## AgBSe2 (space group #122)
r²SCAN+rVV10 results
average volume per atom: 18.8 Å3/atom

## LaLuO3 (space group #62), temperature: 300
Boltzmann equation in PBEsol results
average lattice thermal conductivity at 300 K from the Boltzmann transport equation (PBEsol): 2.14 W/(m K)
smallest eigenvalue of κ_lat (PBEsol, phonon BTE, T = 300 K): 2.10 W/(m K)
max/min anisotropy ratio of κ_lat at 300 K from Boltzmann transport calculations using the PBEsol functional: 1.03
average fractional linewidth Γ/ω at T = 300 K from the phonon BTE with PBEsol force constants: 5.74 %
ratio of off-diagonal to total phonon thermal conductivity at 300 K in a PBEsol BTE calculation: 23.06 %

## CsNO3 (space group #59)
HSE06+D3 results
average volume per atom: 17.4 Å3/atom
expt.: CsNO3 (P31): volume 18.00 Å³/atom (diffraction)

## NbFe6Ge6 (space group #191)
r²SCAN results
E_form: -0.11 eV per atom

## MgZn4O5 (space group Cmc21), (510) surface
r²SCAN results
E_surf: 1.19 J/m^2

## Zr3CBi (space group #63)
isotropic Eliashberg theory in r²SCAN results
r2SCAN superconducting transition temperature from isotropic Eliashberg theory: 0.3 K

## Er2O2Te (space group #139), (0 0 1)-oriented surface
r²SCAN results
E_surf: 0.71 J/m^2

## ordered CdSe0.25S0.75 (space group #160), (11-23)-oriented surface
r²SCAN results
E_surf: 0.55 J/m^2

## NiFeS4 (space group #14), element: S
r²SCAN results
average screening contribution to the S 2p3/2 shift: 0.15 eV

## CuInGeSe4 (space group #82)
r²SCAN results
shear modulus: 20 GPa
Young's modulus: 50 GPa

## BiWSbO6 (space group C2)
r²SCAN results
computed bandgap energy: 2.36 eV

## MgZnPtO4 (space group #91)
r²SCAN results
net spin moment: 0.00 μB/atom

## KSmS2 (space group #166)
HSE06 results
remark: 4f levels left out
computed direct gap E_g^dir: 3.80 eV
computed band gap with SOC: 3.13 eV

## RbHg2In4 (space group #139), (3 1 0)-oriented surface
r²SCAN+rVV10 results
electron work function: 3.34 eV

## Ca3(BO3)P (space group P63/mmc)
r²SCAN+rVV10 results
bulk elastic modulus: 74 GPa

## CaGe3Se4 (space group #6)
a photodiode's simulation (drift-diffusion, with HSE06's gap and carriers and r²SCAN+rVV10's spectrum) results
PD bandwidth: 8.89 GHz
product of 3 dB bandwidth and QE: 8.89 GHz
photocurrent density at saturation: 1869.5 A/cm²
quantum efficiency at a wavelength of 980 nm: 100 %